First-principles data

Hf2Pt2InBi (I-42d); r2SCAN meta-GGA; magnitude of the In quadrupole coupling constant 21.4 MHz; maximum indium nuclear quadrupole resonance (NQR) frequency 3.57 MHz; main component Vzz of the EFG tensor at Bi 5.12 ×10²¹ V/m²; electric field gradient asymmetry η at the bismuth nucleus 0.00; magnitude of the Bi quadrupole coupling constant 52.2 MHz; maximum bismuth nuclear quadrupole resonance (NQR) frequency 8.70 MHz
KAsF6 (R-3m); r2SCAN meta-GGA; magnitude of the As quadrupole coupling constant 3.04 MHz; maximum arsenic nuclear quadrupole resonance (NQR) frequency 1.52 MHz; main component Vzz of the EFG tensor at F 19.6 ×10²¹ V/m²; electric field gradient asymmetry η at the fluorine nucleus 0.09; vs observed: KAsF6 (R-3): quadrupole coupling 2.87 MHz (for As, for ⁷⁵As, at 293 K, by nuclear magnetic resonance, on a powder)